DFT results

We ran GGA-PBEsol on a (110)-oriented surface of orthorhombic TiTaSi4 (space group F222) (slab thickness = 6.3 Å) (remark: doubtful: it includes the strain energy of another functional's geometry) and found that its specific surface energy is 2.80 J/m².
We ran r2SCAN meta-GGA on a (010)-oriented surface of monoclinic SrCaZn4P4 (space group C2/m) (slab thickness = 8.0 Å) and found that its specific surface energy is 0.79 J/m².
We ran PET-OMat-S (machine-learned potential) on orthorhombic Zr3WRu2Si3 (space group Amm2) and found that its mean atomic volume is 16.3 Å³ per atom.
When triclinic Na3AgGe2S6 (space group P1) is calculated with r2SCAN meta-GGA, the ΔHf is -0.81 eV/atom.
When a (100)-oriented surface of monoclinic NbMo5 (space group P2/m) (slab thickness = 11.0 Å) is calculated with PET-MAD-S 1.6 (machine-learned potential), the specific surface energy is 3.19 J/m².
When a (11-20)-oriented surface of trigonal CoPdNi (space group P3m1) (slab thickness = 5.2 Å) is calculated with GGA-PBEsol, the DOS within ~0.2 eV of EF is 1.206 states/eV per atom, the near-EF spin polarization is -76.06 % and the maximum atom-resolved spin moment is 1.997 Bohr magnetons.
We ran SevenNet-0 (machine-learned potential) on rhombohedral SrTi2B2O7 (space group R32) and found that its ΔHf is -2.69 eV/atom.
When monoclinic Na4BaSrCd2Sb4 (space group Pm) is calculated with r2SCAN meta-GGA, the polycrystalline shear wave velocity is 1.811 km/s and the Debye characteristic temperature from elastic data is 192.4 K.
When a (110)-oriented surface of tetragonal Li2ClF (space group P4/mmm) (slab thickness = 11.8 Å) is calculated with r2SCAN+D3(BJ), the EA is 0.64 eV.
We ran WC on InSc2AlO6 (space group Cm) and found that its CBM effective mass is 0.40 mₑ.
We ran GGA-PBE on a (10-10)-oriented surface of hexagonal La2Sn (space group P63/mmc) (slab thickness = 19.7 Å) and found that its average distance from each atom to its closest neighbor is 3.185 Å, its slab thickness between the outermost nuclei is 17.82 Å and its min. internuclear distance is 3.104 Å.
When rhombohedral CuGaPCl (space group R3m) is calculated with GGA-PBE, the mean atomic volume is 21.0 Å³ per atom.
When Ba2CaWO6 (I4/m) is measured, the volume is 14.81 Å³/atom (diffraction). When Ba2CaWO6 (space group I4/m) is calculated with vdW-DF2, the mean atomic volume is 16.0 Å³ per atom.
We ran GGA-PBE on a Zr atom occupying a Hf lattice site (ZrHf) in rhombohedral HfOs (space group R-3m) (biaxial ε∥ = +2% on (111), doping level 1/16) and found that its DOS within ~0.4 eV of EF is 0.167 states/eV per atom.
Experimentally, CoNi (Fm-3m) has an ordered moment of 1.8 μB (for Co, neutron diffraction). When hexagonal CoNi (space group P-6m2) is calculated with r2SCAN meta-GGA, the DOS within ~0.2 eV of EF is 0.918 states/eV per atom, the avg. Fermi velocity vF is 3.566 10⁵ m/s, the near-EF spin polarization is -71.95 % and the maximum atom-resolved spin moment is 1.899 Bohr magnetons.
When a (101)-oriented surface of D0c Pt3Al (slab thickness = 6.7 Å) is calculated with GGA-PBEsol, the average distance from each atom to its closest neighbor is 2.681 Å, the slab thickness between the outermost nuclei is 4.426 Å and the min. internuclear distance is 2.672 Å.